First-principles data

orthorhombic Al₄Co₂MoW [Pmm2, no. 25] ((001)-plane biaxial strain: +1%) was studied in vdW-DF-cx (remark: not the ground state), where its net moment equals 0.10 μB per atom.
A freestanding sheet of HgI₄Zn was studied in LDA, where its electron affinity equals 4.99 eV.
Within LDA, tetragonal Al₂AsP [P-4m2, no. 115] (remark: without LO-TO splitting) is found to have a top optical phonon of 420 cm⁻¹.
orthorhombic LaOS [Cmce, no. 64] (uniaxial [100] strain of +1.5%, laterally clamped) was studied in PBE (remark: doubtful), where its hole mass (harmonic mean over directions) equals 0.862 m_e.
Within r2SCAN, Cu is found to have a density of states within about 0.2 eV of the Fermi level of 0.276 states/eV per atom and a mean Fermi velocity of 11.79 10⁵ m/s.
Within rev-vdW-DF2, trigonal C₃Ge₃Sn₂ [P3m1, no. 156] (at p = 4 GPa) is found to have a lattice constant a of 2.958 Å, a lattice constant c of 16.32 Å, a density of 6.599 g/cm³, a mean distance to the nearest neighbour of 2.041 Å, a shortest distance from Sn to its first shell of neighbours of 2.201 Å and a longest distance from Sn to its first shell of neighbours of 2.958 Å.
orthorhombic Cu₂GeSe₃ [Imm2, no. 44] ((001)-plane biaxial strain: -1.5%) was studied in PBE, where its calculated band gap equals 0.00 eV. In the lab, unstrained Cu2GeSe3 (Imm2) shows a band gap of 0.78 eV (direct).
cubic In₃Lu [Pm-3m, no. 221] was studied in PET-OMat-S (machine-learned potential), where its volume equals 24.7 Å³ per atom. Experimentally, In3Lu (Pm-3m) has a volume of 23.59 Å³/atom (diffraction).
ZrTiN2 [C2/m] was studied in PET-OMat-S (machine-learned potential), where its energy of formation equals -1.75 eV per atom.
Within r2SCAN, ZrTi6N7 [C2/m] (-1.6% biaxial strain in the (001) plane) is found to have a lattice constant a of 13.06 Å, a lattice constant b of 2.985 Å, a lattice constant c of 7.504 Å, a density of 5.819 g/cm³, a mean distance to the nearest neighbour of 2.082 Å and a shortest distance from Ti to its first shell of neighbours of 2.031 Å.
Within PET-MAD-S 1.6 (machine-learned potential), rhombohedral Al₇As₂Sb₅ [R3m, no. 160] is found to have a shear modulus (Hill average) of 30.33 GPa, a Young's modulus (Hill average) of 76.78 GPa, an elastic constant C11 of 98.38 GPa, an elastic constant C12 of 34.98 GPa, an elastic constant C13 of 28.19 GPa and an elastic constant C33 of 112.3 GPa.
tetragonal MgSe₂Zn [P-4m2, no. 115] ((100)-plane biaxial strain: -0.5%) was studied in PET-MAD-S 1.6 (machine-learned potential), where its lowest optical phonon at the zone centre (negative if imaginary) equals 77.89 cm⁻¹.
rhombohedral CMgSnTe [R3m, no. 160] was studied in PBEsol, where its density equals 4.868 g/cm³, its mean distance to the nearest neighbour equals 2.313 Å, its lattice constant a equals 3.953 Å, its lattice constant c equals 21.38 Å and its mean distance from the Te site to its 4 nearest neighbours equals 2.925 Å.
trigonal Mn₂STe [P3m1, no. 156] was studied in PBE (remark: not the ground state), where its density of states within about 0.2 eV of the Fermi level equals 0.462 states/eV per atom, its mean Fermi velocity equals 1.535 10⁵ m/s, its spin polarisation near the Fermi level equals -53.69 % and its largest spin moment on one atom equals 4.371 μB.
orthorhombic CdHgS₂ [Pmm2, no. 25] ((100)-plane biaxial strain: -3%) was studied in PBE, where its lattice constant a equals 4.351 Å, its lattice constant b equals 4.097 Å, its lattice constant c equals 17.32 Å, its density equals 6.084 g/cm³, its mean distance to the nearest neighbour equals 2.554 Å and its shortest distance from Cd to its first shell of neighbours equals 2.541 Å.
Cd4Te3Se [R3m] was studied in PBEsol, where its volume equals 26.0 Å³ per atom.
tetragonal FeMnPt₂ [I-4m2, no. 119] (uniaxial strain ε = -1% along [001]) was studied in RPBE, where its density of states within about 0.2 eV of the Fermi level equals 0.645 states/eV per atom, its mean Fermi velocity equals 3.387 10⁵ m/s, its spin polarisation near the Fermi level equals 51.69 % and its largest spin moment on one atom equals 3.552 μB.
Within LDA, trigonal MgN₂Sn [P3m1, no. 156] (remark: doubtful) is found to have a lowest optical phonon at the zone centre (negative if imaginary) of 134.2 cm⁻¹.
Within PBEsol, SrZnNF [P4/nmm] (remark: without LO-TO splitting) is found to have a top optical phonon of 436 cm⁻¹.
Within rigid-ion Morse (force field), rhombohedral BaO₂Sr [R-3m, no. 166] (remark: without LO-TO splitting) is found to have a top optical phonon of 437 cm⁻¹.
tetragonal Se₄Ta [P4/mcc, no. 124] was studied in PBEsol, where its elastic constant C33 equals 139.1 GPa, its elastic constant C44 equals 26.55 GPa, its Poisson's ratio (Hill average) equals 0.227, its longitudinal speed of sound in a polycrystal equals 3.742 km/s, its transverse speed of sound in a polycrystal equals 2.225 km/s and its elastic Debye temperature equals 261.2 K.
Within PBE0, zinc-blende ZnSe [F-43m] (+1% biaxial strain in the (111) plane) is found to have a calculated smallest direct gap of 2.547 eV. When unstrained ZnSe (F-43m) is measured, the band gap is 2.69 eV (bulk, UV-Vis absorption).
Within PBE, hexagonal FeSi [P6/mmm, no. 191] is found to have a density of 5.349 g/cm³, a mean distance to the nearest neighbour of 2.389 Å, a lattice constant a of 4.833 Å, a lattice constant c of 3.864 Å and a shortest distance from Fe to another atom of 2.383 Å. In the lab, FeSi (P213) shows a density of 6.1 g/cm³.
Within PBEsol, tetragonal BaPb₆Zr [P4/mmm, no. 123] is found to have a volume of 28.9 Å³ per atom.
Within PBEsol, tetragonal C₅HfSi₄ [I-4, no. 82] (lattice parameters set to GeSi₄C₅ values) is found to have a mean distance to the nearest neighbour of 1.880 Å and a mean distance from the Hf site to its 4 nearest neighbours of 2.105 Å.
Fe2P-type BaCl₂ (uniaxial strain ε = -3% along [0001]) was studied in PBE, where its volume equals 29.8 Å³ per atom. Measurements on unstrained BaCl2 (Fm-3m) find a volume of 32.95 Å³/atom (diffraction).
tetragonal HfO₆Pb₂Ta [P4/mmm, no. 123] was studied in PBE (remark: doubtful: it includes the strain energy of another functional's geometry), where its energy of formation equals -2.22 eV per atom.
orthorhombic CaO₆SrTi₂ [Amm2, no. 38] was studied in r2SCAN, where its calculated smallest direct gap equals 2.838 eV.
tetragonal C₅Hf₄V [I4/mmm, no. 139] was studied in MACE-MPA-0 (machine-learned potential) (remark: without LO-TO splitting), where its top optical phonon equals 714 cm⁻¹.
A freestanding sheet of SSeSn₂ was studied in rev-vdW-DF2, where its calculated band gap equals 0.98 eV.
vacancy-ordered double perovskite Cs₂I₆Sn was studied in PET-OMat-S (machine-learned potential), where its shear modulus (Hill average) equals 2.47 GPa, its Young's modulus (Hill average) equals 6.48 GPa, its elastic constant C11 equals 7.79 GPa, its elastic constant C12 equals 4.74 GPa, its elastic constant C44 equals 3.41 GPa and its Poisson's ratio (Hill average) equals 0.312.
Within PBE0@PBE, cubic O₂Zr is found to have a calculated smallest direct gap of 6.448 eV. When O2Zr (monoclinic, P21/c) is measured, the smallest direct gap is 5.3 eV (electron energy loss spectroscopy).